DFT results

Formula	Space group	Case	Method	Remark	Result	experiment
Mg2Hf6CN7	Fm-3m	-	DFT-r2SCAN	-	E_form -1.74 eV atom⁻¹	-
Ba4SrO5	I4/m	-	DFT-r2SCAN	-	volume 20.5 Å3/atom	-
Si3C2S2 (118)	P-4m2	-	r2SCAN+D4	-	surface energy per unit area 1.66 J/m²	-
Zr4C3Cl2	P-3m1	-	DFT-r2SCAN	-	E_form -1.41 eV atom⁻¹	-
Mo2Si2O7	P-31m	-	r2SCAN+U	-	magnetization M 0.00 μB/atom	-
KLi2As	Pmmn	-	DFT-HSE06	-	theoretical energy gap 1.38 eV	-
cubic K3Bi	Fm-3m	-	r2SCAN+rVV10, at 300 K with vibrations	-	phonon-corrected volume V at 300 K from the r2SCAN meta-GGA 40.46 Å3/atom	K3Bi (P63/mmc): volume = 45.17 Å³/atom (diffraction)
NbSn	P6/mmm	-	DFT-r2SCAN	-	magnetization M 0.00 μB/atom	-
Ti	R-3m	spin-orbit: if heavy	DFT-r2SCAN	-	logarithmic average phonon frequency ω_log 18.0 meV; clean-limit London penetration depth (r2SCAN, with any spin-orbit correction) 63 nm; r2SCAN superconducting coherence length in the clean limit, including any spin-orbit correction 25 nm; spread of the SC gap Δ(k) over the FS (r2SCAN, incl. any SOC correction) 35 %; electron–phonon coupling constant times mean square phonon energy (r2SCAN, including any spin–orbit correction) 355 meV²	-
ScMoB4	Pbam	-	G0W0 with spin-orbit coupling	-	theoretical energy gap 0.38 eV	-
Nb2B2C	R-3m	-	DFT-r2SCAN	-	bulk modulus B0 303 GPa	-
Ti2O2N	Pmmn	-	r2SCAN, for the best-conducting or the mean polarisation	above a zero of ε1 at 2.03 eV that is too damped to count	lowest plasmon energy (best-conducting or mean polarization) 12.20 eV	-